First-principles data

| formula | space group | case | measured | theory | remark | result |
|---|---|---|---|---|---|---|
| Ag₂SiSe₃(010) surface | P2₁/c | 10.3 Å thick film | - | HISS+SOC | - | calculated E_g^dir 2.929 eV |
| SiGe(100) surface | Fmmm | hydrogen-terminated film, 13.7 Å thick | - | PBEsol | - | E_vac − E_VBM 4.37 eV |
| ZnN₄H₈Cl₂ | C2/m | Se_Cl, sublattice concentration 1/6 | - | r2SCAN+D4 | - | net spin magnetic moment per cell 1 μB; maximum local spin moment 0.583 μB |
| Mn₄CoAl₅ | P4/mmm | - | - | r2SCAN | - | mean density of states in a window of roughly ±0.2 eV centred on E_F 0.450 states/eV per atom; electron spin polarization in an energy window around E_F -35.22 %; maximum local spin moment 2.869 μB |
| SrLa₅Ag₆ | - | thin film exposing the (010) face, approximately 8 Å thick, {110} in cubic notation | - | PBEsol | - | calculated band gap 0.00 eV |
| SrCaCu₄O₆ | Pmm2 | - | - | LDA | - | mean density of states in a window of roughly ±0.4 eV centred on E_F 0.295 states/eV per atom |
| La₂AuIn₈ | P4/mmm | Ba_La, sublattice concentration 1/8 | - | r2SCAN | - | substitutional energy 0.97 eV |
| HfW2C2 | R-3m | - | - | optB88-vdW | - | mean density of states in a window of roughly ±0.4 eV centred on E_F 0.424 states/eV per atom |
| α-silver aluminate(101̄0) surface | - | 6.7 Å thick film | bulk AgAlO2 (R-3m): optical gap 3.6 eV (powder, diffuse reflectance) | LDA | - | calculated band gap 0.00 eV |
| indium arsenide | P4₂/mnm | - | InAs (cubic, F-43m): band gap 0.36 eV (300 K) | HSEsol | - | calculated band gap 0.39 eV |
| V7PbAl4C4 | Cm | far pair | - | r2SCAN | doubtful: it includes the strain energy of another functional's geometry | E(pair) − E(isolated defects) -0.671 eV |
| Nb₅Se₄ | I4/m | La_Nb (7-fold site), sublattice concentration 1/15 | - | OFR2 | - | mean density of states in a window of roughly ±0.4 eV centred on E_F 0.535 states/eV per atom |
| USbSe | P4/nmm | - | saturation moment per atom 0.56 μB (5 K, spontaneous moment from easy-axis magnetisation) | HSE06 | - | magnetization M 0.94 μ_B/atom |
| beta-osmium tetraphosphide | - | S_P (site 4 of 6), sublattice concentration 1/36 | - | LDA | doubtful: the moment doesn't fit the electron count, so bands are partly filled on this k-mesh | net spin magnetic moment per cell 0.862 μB; maximum local spin moment 0.176 μB |
| SrLa₂Rh₉ | R3̄m | V_Rh (q = 0) (site 1 of 3), 36-atom supercell, referenced to the pure elements | - | r2SCAN | - | E_form 1.64 eV |
| ytterbium(II) bromide(010) surface | Pnnm | 10.1 Å thick film | - | sX-LDA | 4f levels left out | E_vac − E_VBM 8.25 eV |